1. orthorhombic FeCoPdIr (#47): SevenNet-0 (machine-learned potential) bulk modulus K 156 GPa
2. orthorhombic PbSe (#63), on the lattice of PbS: r2SCAN (remark: doubtful) computed direct band gap 1.198 eV; vs measured: unstrained PbSe (rocksalt, Fm-3m): smallest direct gap 0.29 eV (300 K, direct)
3. rhombohedral Ga2O3 (#148): PBE G_VRH 78.31 GPa, E_Hill 202.0 GPa, elastic modulus C11 338.0 GPa, elastic modulus C12 138.1 GPa, elastic modulus C13 73.41 GPa; vs measured: Ga2O3 (β, C2/m): shear modulus 88 GPa (single crystal), Young's modulus 228 GPa (single crystal)
4. rhombohedral GaInO3 (#155), +1.5% uniaxial strain along [0001], other dimensions held: r2SCAN average nearest-neighbor distance 2.040 Å, minimum first-shell distance around In 2.098 Å, maximum first-shell bond length around indium 2.283 Å
5. C15 Mg2La (Fd-3m): r2SCAN a-axis length 8.783 Å, density 3.676 g/cc, average nearest-neighbor distance 3.284 Å; vs measured: a = 8.77 Å (Cu2Mg type (C15)), density 3.677 g/cm³
6. monoclinic MnBiS2Cl (#12), +2% biaxial strain in the (001) plane: PBEsol volume 22.1 Å^3/atom; vs measured: unstrained MnBiS2Cl (Pnma): volume 22.68 Å³/atom (diffraction)
7. rhombohedral GaAlNSb (#160), at 8 GPa: PBE+D4 (remark: doubtful: the k-mesh, or the interpolation on it, may be too coarse) average DOS within approximately ±0.2 eV of the Fermi level 0.251 states/eV per atom, mean carrier speed at the Fermi energy 8.714 10⁵ m/s
8. tetragonal Pd5ZnSe (#123): MACE-MPA-0 (machine-learned potential) (remark: without LO-TO splitting) highest Γ-point phonon frequency 182 1/cm
9. hexagonal PtCu (#187): PBEsol average DOS within approximately ±0.2 eV of the Fermi level 0.417 states/eV per atom, mean carrier speed at the Fermi energy 7.539 10⁵ m/s
10. tetragonal Zr2GeSiO8 (#115), +3% biaxial strain in the (100) plane: LDA ΔE vs. the undeformed cell 14.11 meV/atom, half-trace of the in-plane stress tensor (compression negative) 3.260 GPa
11. monoclinic Si5C3Ge2 (#8), +3.6% uniaxial strain along [001], other dimensions held: PBE+D3 average DOS within approximately ±0.2 eV of the Fermi level 0.219 states/eV per atom
12. rhombohedral KBiO2 (#166), at 5 GPa: PBEsol (remark: doubtful) reciprocal of the direction-averaged inverse hole effective mass 2.061 m_e
13. ZrSSe, sheet: PBEsol (remark: doubtful) E_vac − E_VBM 5.80 eV
14. trigonal In2AlNSb2 (#156), at 2 GPa: RPBE volume 26.9 Å^3/atom
15. cubic NaTaO3 (Pm-3m), +3% uniaxial strain along [001], other dimensions held: PBE computed direct band gap 2.924 eV; vs measured: unstrained NaTaO3 (perovskite, Pnma): band gap 4.0 eV (approximate)
16. tetragonal HfCoNiSi2 (#119), +1.2% shear strain between [001] and [110]: PBEsol average DOS within approximately ±0.2 eV of the Fermi level 0.693 states/eV per atom, spin polarization near EF 5.18 %, maximum site-projected spin moment 0.285 Bohr magnetons, ΔE vs. the undeformed cell 0.629 meV/atom, σ_shear 1.305 GPa
17. trigonal Cd3SnS2Se2 (#156): SCAN (remark: doubtful: it includes the strain energy of another functional's geometry) formation enthalpy -0.58 eV/atom
18. CuAu-ordered AlGaAs2: HSE06@PBE computed bandgap energy 1.55 eV
19. Zr2N2O (I4/mmm): HSE06@PBE computed bandgap energy 2.87 eV
20. rhombohedral Ti3Nb2C2N3 (#160), +2.25% biaxial strain in the (0001) plane: MACE-MPA-0 (machine-learned potential) ΔE vs. the undeformed cell 14.87 meV/atom, half-trace of the in-plane stress tensor (compression negative) 9.927 GPa
21. orthorhombic MgZnSe2 (#26): LDA lowest q = 0 optical phonon frequency ν_opt (minus sign if imaginary) 47.08 1/cm
22. trigonal Mo8Se3Te (#156): PET-OMAD-S (machine-learned potential) (remark: doubtful: it includes the strain energy of another functional's geometry) formation enthalpy 0.23 eV/atom
23. hexagonal Ta3Ni3Ge2Si (#174): PBE volume 14.2 Å^3/atom
24. rhombohedral CSi7 (#146), +1.6% biaxial strain in the (0001) plane: PBEsol (0001) out-of-plane strain -0.870 %
25. tetragonal Sr2HfRuO6 (#127): PBE average DOS within approximately ±0.4 eV of the Fermi level 0.363 states/eV per atom
26. monoclinic SnPb3Se2Te2 (#6): r2SCAN computed bandgap energy 0.65 eV
27. ReO3-type WO3, +2% biaxial strain in the (001) plane, other dimensions held: PBE average nearest-neighbor distance 1.936 Å, minimum first-shell distance around W 1.917 Å, maximum first-shell bond length around tungsten 1.955 Å
28. CrB-type ZrSi, -2.25% biaxial strain in the (010) plane, other dimensions held: PBE average nearest-neighbor distance 2.553 Å, minimum first-shell distance around Zr 2.693 Å, maximum first-shell bond length around zirconium 2.900 Å
29. Zn2Sc2O5 (P63/mmc), -1.5% biaxial strain in the (11-20) plane: PBE (11-20) out-of-plane strain 1.502 %
30. trigonal Mo2NbN3 (#164): PET-MAD-S 1.6 (machine-learned potential) elastic modulus C11 332.3 GPa, elastic modulus C12 236.0 GPa, elastic modulus C13 259.1 GPa, elastic modulus C33 291.5 GPa, elastic modulus C44 124.8 GPa
31. tetragonal Rb2CuBiCl6 (#123): SCAN computed bandgap energy 0.00 eV
32. monoclinic In3B4N7 (#8), at 2 GPa: rVV10 reciprocal of the direction-averaged inverse hole effective mass 1.541 m_e